PET-OMat-S+D3(BJ) (machine-learned potential) gives orthorhombic W2O3S3 (Cmm2) (remark: doubtful: it relaxed to a cell whose proportions differ from the given one's by over 8%) a volume of 24.2 Å³ per atom. SevenNet-l3i5+D3(BJ) (machine-learned potential) predicts that monoclinic Cs2SnPbCl3Br3 (Pm) (at a pressure of 3 GPa) has a volume of 32.4 Å³ per atom. DFT (LDA) gives Cd3Al2O6 (R3m) a volume of 12.1 Å³ per atom. PBE+D3(BJ) predicts that Pt2S2SeTe (Cm) (-3% uniaxial strain along [010]) has a volume of 19.6 Å³ per atom. MACE-MPA-0 (machine-learned potential) gives cubic SnZrO3 (Pm-3m) a volume of 14.7 Å³ per atom. DFT (r2SCAN) gives trigonal ZrSi3O8 (P3m1) a volume of 19.8 Å³ per atom. MACE-MPA-0 (machine-learned potential) gives hexagonal ordered Ta0.5Nb0.5C (P-6m2) a volume of 11.7 Å³ per atom. As measured, Mg0.5Cd0.5Ag (Fm-3m) has a volume of 18.29 Å³/atom (diffraction). PET-OMat-S (machine-learned potential) gives cubic ordered Mg0.5Cd0.5Ag (Fm-3m) a volume of 19.0 Å³ per atom. DFT-PBE gives Fe7Al2Ga2 (P-6m2) a volume of 13.0 Å³ per atom. DFT-PBE gives rhombohedral Cs2SiCl3I3 (R3m) a volume of 40.7 Å³ per atom. DFT-PBE gives Ni2GeSi (Pmn21) a volume of 13.0 Å³ per atom. DFT-PBE predicts that tetragonal Ti2N2O (I4/mmm) has a volume of 14.3 Å³ per atom. Experimentally, RbAlF4 (P4/mbm) has a volume of 13.84 Å³/atom (diffraction). DFT (LDA) predicts that alpha-RbAlF4 (P4/mbm) has a volume of 12.9 Å³ per atom. PET-MAD-S 1.6 (machine-learned potential) gives hexagonal ScHfN2F (P-6m2) a volume of 13.0 Å³ per atom. DFT-PBE predicts that hexagonal Be2ScN2Cl (P-6m2) has a volume of 10.7 Å³ per atom. Experiment gives Hf2Au (I4/mmm) a volume of 20.19 Å³/atom (diffraction). DFT-PBEsol predicts that tetragonal Hf2Au (I4/mmm) has a volume of 19.8 Å³ per atom.